DFT results

vdW-DF2 run on Sr3Mg2Ag2Bi4 (space group P-3m1, No. 164), +1.2% biaxial strain in the (0001) plane finished: calculated E_gap = 0.00 eV
hybrid DFT (HSE06) run on NaBi2TaO6 (space group R3, No. 146), R3 order with 29% unlike pairs finished: calculated E_gap = 3.63 eV
vdW-DF-cx run on TaNbS4 (space group Pc, No. 7) finished: calculated E_gap = 0.00 eV
hybrid DFT (HSE06) run on K4Na2PBi (space group P-6m2, No. 187), on the lattice of K4Na2AsBi finished: calculated E_gap = 0.42 eV
DFT-PBEsol run on PdCrO4 (space group Cmmm, No. 65), spins parallel finished: calculated E_gap = 0.00 eV
vdW-DF3-opt2 run on Zr2TiS3Se3 (space group R3, No. 146), +0.5% uniaxial strain along [11-20] finished: calculated E_gap = 0.22 eV
hybrid DFT (HSE06) run on UCd2P2O10 (space group C2/m) finished: calculated E_gap = 3.64 eV
HISS run on V3C (space group Pnma, No. 62) finished: calculated E_gap = 0.00 eV
hybrid DFT (HSE06) run on LaAlTa2O8 (space group I-4, No. 82) finished: calculated E_gap = 4.65 eV
HISS+SOC run on AuCuO2 (space group R-3m, No. 166) finished: calculated E_gap = 0.00 eV
DFT-PBEsol run on BaCu2O2 (space group I41/amd, No. 141) finished: calculated E_gap = 1.27 eV
WC run on TaNbMo2 (space group Pmmm, No. 47), -3% biaxial strain in the (010) plane, other dimensions held finished: calculated E_gap = 0.00 eV
DD-r2SCANH run on fcc Ar, at 6 GPa finished: calculated E_gap = 14.25 eV; vs experiment: Ar (fcc, Fm-3m) at ambient pressure: band gap 14.15 eV
DSH run on Na2LiCu3C6 (space group R32, No. 155), on the lattice of Na2LiAu3C6 finished: calculated E_gap = 4.65 eV
hybrid DFT (HSE06) run on gamma-MgH2 (space group Pbcn), +1.6% uniaxial strain along [010], other dimensions held finished: calculated E_gap = 4.81 eV
hybrid DFT (HSE06) run on GeSe (space group I4/mmm, No. 139) (remark: doubtful) finished: calculated E_gap = 0.30 eV; vs experiment: GeSe (Pnma): band gap 1.2 eV (optical)